Simulation summary

NaAlPo2 [I4/mcm], interstitial H
functional: the study of a defect in HSE06 (on r2SCAN+rVV10's structures)
defect's donor level by HSE06, below the conduction-band bottom: 0.52 eV
defect's acceptor level by HSE06, above the valence-band top: 0.92 eV
defect's deepest level by HSE06, from the nearer band edge: 0.52 eV

H|Si4Ge2|H at −3% strain with 8×10¹² holes per cm²
functional: r2SCAN
Stark shift of the gap: -212 meV

KLiPt3Ga4 [P4/mmm]
functional: PBE
volume: 18 Å³/atom

BaRh [Pm-3m]
functional: PBE
formation energy: 0.1 eV/atom

HgSn7F32 [P4/mmm]
functional: HSE06
calculated band gap: 1.7 eV

LiGaGe (110) [F-43m]
functional: r2SCAN+rVV10
surface energy: 0.9 J/m2

SnSe (dopant: Na, doping density: 10^18.35/cm³, growth: 300 °C at anion share 0.98)
functional: VASP (PBEsol with hybrid band edges)
log10 of the holes per cm³: 18.38
acceptor level: 0.00163 eV
supersaturation: -0.246 eV

KNiRu2As3 [Immm]
functional: r2SCAN+rVV10
volume: 22 Å³/atom

OsIr [Pmma]
functional: r2SCAN
magnetic moment: 0.0 μB/atom

SrSc2Se4 [Pnma]
functional: r2SCAN+rVV10
volume: 24 Å³/atom

ZrIr2 [I-42d], no spin
functional: r2SCAN
volume: 17 Å³/atom
lab value: ZrIr2 (Fd-3m): volume = 16.61 Å³/atom (diffraction)

Y3O4I [P4/mmm]
functional: r2SCAN
magnetic moment: 0.0 μB/atom